According to r²SCAN shifted to the HSE06 gap, Mg2(O2)F5 (Cmmm) has a refractive index n along [100] at λ = 589 nm of 2.36, a refractive index for 589 nm light polarised parallel to the b-axis of 2.44 and a refractive index n in the crystallographic c direction at λ = 589 nm of 1.44.

According to r²SCAN shifted to the HSE06 gap, CaFeOSe (Pnma, orthorhombic) has a refractive index n along [100] at λ = 589 nm of 2.26, a refractive index for 589 nm light polarised parallel to the b-axis of 2.37 and a refractive index n in the crystallographic c direction at λ = 589 nm of 2.22.

According to r²SCAN+rVV10 shifted to the HSE06 gap, Br3EuIn (Cmcm, orthorhombic) has a refractive index n along [100] at λ = 589 nm of 2.08, a refractive index for 589 nm light polarised parallel to the b-axis of 2.02 and a refractive index n in the crystallographic c direction at λ = 589 nm of 2.01.

In the lab, CdSe (P63mc) shows a refractive index of 2.54 (single crystal, at 1060 nm, in the basal plane, 293 K) and a refractive index of 2.5696 (at 1000 nm, along c, minimum deviation in a prism). At the r²SCAN+rVV10 shifted to the HSE06 gap level, CdSe (I4/m) shows a refractive index for 589 nm light polarised normal to the c axis of 2.69 and a refractive index n in the crystallographic c direction at λ = 589 nm of 2.53.

According to r²SCAN shifted to the HSE06 gap, H5LaMg (Cmcm, orthorhombic) has a refractive index n along [100] at λ = 589 nm of 2.62, a refractive index for 589 nm light polarised parallel to the b-axis of 2.52 and a refractive index n in the crystallographic c direction at λ = 589 nm of 2.65.

According to r²SCAN shifted to the HSE06 gap + SOC, Na2BiIO6 (P21/c) has a n(589 nm) at 16° from the a axis of 2.23, a RI at 589 nm (51° from the c axis) of 2.24 and a refractive index for 589 nm light polarised parallel to the b-axis of 2.26.

At the r²SCAN+U shifted to the HSE06 gap level, Cs2F6LiTi (C2/m, monoclinic) shows a n(589 nm) at 16° from the a axis of 1.51, a refractive index for 589 nm light polarised parallel to the b-axis of 1.51 and a RI at 589 nm (17° from the c axis) of 1.52.

At the r²SCAN+rVV10 shifted to the HSE06 gap level, Ba6HORb2Sb5 (I4/mcm, tetragonal) shows a refractive index for 589 nm light polarised normal to the c axis of 3.38 and a refractive index n in the crystallographic c direction at λ = 589 nm of 2.93.

According to r²SCAN+rVV10 shifted to the HSE06 gap, Bi3Te4O10Cl5 (C2/m) has a RI at 589 nm (45° from the c axis) of 2.22, a n(589 nm) at 37° from the a axis of 2.38 and a refractive index for 589 nm light polarised parallel to the b-axis of 2.38.

According to r²SCAN shifted to the HSE06 gap, AgLiO8Y4 (Cmmm, orthorhombic) has a refractive index n along [100] at λ = 589 nm of 2.27, a refractive index for 589 nm light polarised parallel to the b-axis of 1.94 and a refractive index n in the crystallographic c direction at λ = 589 nm of 2.27.

At the r²SCAN shifted to the HSE06 gap level, CaCoN (P42/mmc) shows a refractive index for 589 nm light polarised normal to the c axis of 3.23 and a refractive index n in the crystallographic c direction at λ = 589 nm of 1.99.

At the r²SCAN+rVV10 shifted to the HSE06 gap level, La2SSe2 (Cmc21, orthorhombic) shows a refractive index n along [100] at λ = 589 nm of 2.93, a refractive index for 589 nm light polarised parallel to the b-axis of 3.00 and a refractive index n in the crystallographic c direction at λ = 589 nm of 2.90.